At the r²SCAN level, Gd3CuO6 (space group P-1) shows a Pugh's ductility index (B/G) of 2.33, a compressional wave velocity of 5.26 km s⁻¹, a transverse acoustic velocity of 2.74 km s⁻¹, a mean sound speed of 3.07 km s⁻¹, a Debye characteristic temperature of 385 K and a theoretical minimum κL of 1.1 W/(m·K).
At the r²SCAN level, Mg3Zr2In3 (space group Pmmm) (remark: metallic, and in good metals electrons carry most of the heat) shows a Pugh's ductility index (B/G) of 1.40, a compressional wave velocity of 5.03 km s⁻¹, a transverse acoustic velocity of 3.04 km s⁻¹, a mean sound speed of 3.36 km s⁻¹, a Debye characteristic temperature of 361 K and a theoretical minimum κL of 0.80 W/(m·K).
According to r2SCAN+U, MgFeTiO4 (space group P4122) has a Pugh's ductility index (B/G) of 2.50, a compressional wave velocity of 7.76 km s⁻¹, a transverse acoustic velocity of 3.96 km s⁻¹, a mean sound speed of 4.44 km s⁻¹, a Debye characteristic temperature of 596 K and a theoretical minimum κL of 1.8 W/(m·K).
According to r2SCAN+rVV10, BaCuScSe3 (space group P21/m) has a Pugh's ductility index (B/G) of 1.73, a compressional wave velocity of 4.19 km s⁻¹, a transverse acoustic velocity of 2.39 km s⁻¹, a mean sound speed of 2.66 km s⁻¹, a Debye characteristic temperature of 272 K and a theoretical minimum κL of 0.59 W/(m·K).
At the r²SCAN level, GaRh3O6 (space group P2/m) (remark: metallic, and in good metals electrons carry most of the heat) shows a Pugh's ductility index (B/G) of 2.74, a compressional wave velocity of 6.82 km s⁻¹, a transverse acoustic velocity of 3.38 km s⁻¹, a mean sound speed of 3.79 km s⁻¹, a Debye characteristic temperature of 511 K and a theoretical minimum κL of 1.5 W/(m·K).
According to r²SCAN, Pt4AgZn5 (space group P4/mmm) (remark: metallic, and in good metals electrons carry most of the heat) has a Pugh's ductility index (B/G) of 2.71, a compressional wave velocity of 4.20 km s⁻¹, a transverse acoustic velocity of 2.09 km s⁻¹, a mean sound speed of 2.34 km s⁻¹, a Debye characteristic temperature of 286 K and a theoretical minimum κL of 0.78 W/(m·K).
According to r²SCAN, ScRhSn (space group P-62m) (remark: metallic, and in good metals electrons carry most of the heat) has a Pugh's ductility index (B/G) of 2.76, a compressional wave velocity of 4.87 km s⁻¹, a transverse acoustic velocity of 2.41 km s⁻¹, a mean sound speed of 2.70 km s⁻¹, a Debye characteristic temperature of 303 K and a theoretical minimum κL of 0.77 W/(m·K).
According to r²SCAN, NiIrGa (space group C2/m) (remark: metallic, and in good metals electrons carry most of the heat) has a Pugh's ductility index (B/G) of 2.67, a compressional wave velocity of 4.99 km s⁻¹, a transverse acoustic velocity of 2.49 km s⁻¹, a mean sound speed of 2.80 km s⁻¹, a Debye characteristic temperature of 355 K and a theoretical minimum κL of 1.0 W/(m·K).
At the r²SCAN level, Sc2MgRh3 (space group P-3m1) (remark: metallic, and in good metals electrons carry most of the heat) shows a Pugh's ductility index (B/G) of 2.19, a compressional wave velocity of 5.59 km s⁻¹, a transverse acoustic velocity of 2.98 km s⁻¹, a mean sound speed of 3.33 km s⁻¹, a Debye characteristic temperature of 394 K and a theoretical minimum κL of 1.0 W/(m·K).
At the r2SCAN+rVV10 level, Ba2RhZnN (space group P4/mmm) (remark: metallic, and in good metals electrons carry most of the heat) shows a Pugh's ductility index (B/G) of 2.11, a compressional wave velocity of 4.04 km s⁻¹, a transverse acoustic velocity of 2.18 km s⁻¹, a mean sound speed of 2.43 km s⁻¹, a Debye characteristic temperature of 248 K and a theoretical minimum κL of 0.55 W/(m·K).
According to r²SCAN, Mg3In4Sn4 (space group C2/m) (remark: metallic, and in good metals electrons carry most of the heat) has a Pugh's ductility index (B/G) of 2.78, a compressional wave velocity of 3.35 km s⁻¹, a transverse acoustic velocity of 1.65 km s⁻¹, a mean sound speed of 1.86 km s⁻¹, a Debye characteristic temperature of 188 K and a theoretical minimum κL of 0.43 W/(m·K).
According to r2SCAN+rVV10, TaNiS3 (space group P21/m) (remark: metallic, and in good metals electrons carry most of the heat) has a Pugh's ductility index (B/G) of 1.65, a compressional wave velocity of 3.67 km s⁻¹, a transverse acoustic velocity of 2.12 km s⁻¹, a mean sound speed of 2.36 km s⁻¹, a Debye characteristic temperature of 264 K and a theoretical minimum κL of 0.62 W/(m·K).
According to r²SCAN, LaRh2GeSb (space group P4/nmm) (remark: metallic, and in good metals electrons carry most of the heat) has a Pugh's ductility index (B/G) of 2.93, a compressional wave velocity of 4.65 km s⁻¹, a transverse acoustic velocity of 2.25 km s⁻¹, a mean sound speed of 2.53 km s⁻¹, a Debye characteristic temperature of 277 K and a theoretical minimum κL of 0.69 W/(m·K).
According to r²SCAN, YIrGe (space group Pnma) (remark: metallic, and in good metals electrons carry most of the heat) has a Pugh's ductility index (B/G) of 2.01, a compressional wave velocity of 4.79 km s⁻¹, a transverse acoustic velocity of 2.62 km s⁻¹, a mean sound speed of 2.92 km s⁻¹, a Debye characteristic temperature of 327 K and a theoretical minimum κL of 0.79 W/(m·K).
According to r²SCAN, SrCaRuO4 (space group I4mm) (remark: metallic, and in good metals electrons carry most of the heat) has a Pugh's ductility index (B/G) of 2.06, a compressional wave velocity of 6.89 km s⁻¹, a transverse acoustic velocity of 3.74 km s⁻¹, a mean sound speed of 4.17 km s⁻¹, a Debye characteristic temperature of 526 K and a theoretical minimum κL of 1.4 W/(m·K).
According to r²SCAN, ZrMnFeSi2 (space group I-4m2) (remark: metallic, and in good metals electrons carry most of the heat) has a Pugh's ductility index (B/G) of 1.70, a compressional wave velocity of 6.38 km s⁻¹, a transverse acoustic velocity of 3.66 km s⁻¹, a mean sound speed of 4.07 km s⁻¹, a Debye characteristic temperature of 498 K and a theoretical minimum κL of 1.3 W/(m·K).
According to r2SCAN+rVV10, Sr2SiTe2S2 (space group P21/m) has a Pugh's ductility index (B/G) of 1.77, a compressional wave velocity of 3.83 km s⁻¹, a transverse acoustic velocity of 2.17 km s⁻¹, a mean sound speed of 2.42 km s⁻¹, a Debye characteristic temperature of 236 K and a theoretical minimum κL of 0.49 W/(m·K).
At the r²SCAN level, Ca3Zn3Ga (space group C2/m) (remark: metallic, and in good metals electrons carry most of the heat) shows a Pugh's ductility index (B/G) of 1.87, a compressional wave velocity of 4.32 km s⁻¹, a transverse acoustic velocity of 2.41 km s⁻¹, a mean sound speed of 2.69 km s⁻¹, a Debye characteristic temperature of 278 K and a theoretical minimum κL of 0.61 W/(m·K).
According to r²SCAN, Ni3VTe2Se2 (space group Cmm2) has a Pugh's ductility index (B/G) of 1.89, a compressional wave velocity of 3.37 km s⁻¹, a transverse acoustic velocity of 1.88 km s⁻¹, a mean sound speed of 2.09 km s⁻¹, a Debye characteristic temperature of 224 K and a theoretical minimum κL of 0.51 W/(m·K).
According to r²SCAN, AgOF (space group P-1) has a Pugh's ductility index (B/G) of 5.76, a compressional wave velocity of 2.66 km s⁻¹, a transverse acoustic velocity of 1.00 km s⁻¹, a mean sound speed of 1.13 km s⁻¹, a Debye characteristic temperature of 137 K and a theoretical minimum κL of 0.43 W/(m·K).
At the r²SCAN level, CaGa2P2 (space group R-3m) shows a Pugh's ductility index (B/G) of 1.36, a compressional wave velocity of 6.07 km s⁻¹, a transverse acoustic velocity of 3.70 km s⁻¹, a mean sound speed of 4.09 km s⁻¹, a Debye characteristic temperature of 442 K and a theoretical minimum κL of 0.99 W/(m·K).
According to r²SCAN, NiCuZn5 (space group P4/mmm) (remark: metallic, and in good metals electrons carry most of the heat) has a Pugh's ductility index (B/G) of 3.97, a compressional wave velocity of 4.39 km s⁻¹, a transverse acoustic velocity of 1.91 km s⁻¹, a mean sound speed of 2.15 km s⁻¹, a Debye characteristic temperature of 267 K and a theoretical minimum κL of 0.79 W/(m·K).
According to r2SCAN+U, olivine MgFeSiO4 has a Pugh's ductility index (B/G) of 2.31, a compressional wave velocity of 7.52 km s⁻¹, a transverse acoustic velocity of 3.94 km s⁻¹, a mean sound speed of 4.40 km s⁻¹, a Debye characteristic temperature of 595 K and a theoretical minimum κL of 1.8 W/(m·K). Experiment gives it a longitudinal speed of sound of 7.45 km/s (olivine structure, polycrystal, bulk density 3.732 g/cm3), a transverse speed of sound of 4.36 km/s (olivine structure, polycrystal, bulk density 3.82 g/cm3) and a Debye temperature of 800 K (α (olivine), 350 to 700 K, calorimetric, mean from high-temperature heat capacity, 350-700 K, DSC).
At the r²SCAN level, LaFeGe3 (space group I4mm) (remark: metallic, and in good metals electrons carry most of the heat) shows a Pugh's ductility index (B/G) of 1.64, a compressional wave velocity of 4.64 km s⁻¹, a transverse acoustic velocity of 2.69 km s⁻¹, a mean sound speed of 2.99 km s⁻¹, a Debye characteristic temperature of 332 K and a theoretical minimum κL of 0.78 W/(m·K). In the lab, it shows a Debye temperature of 298 K (polycrystal, calorimetric, adiabatic heat-pulse calorimetry).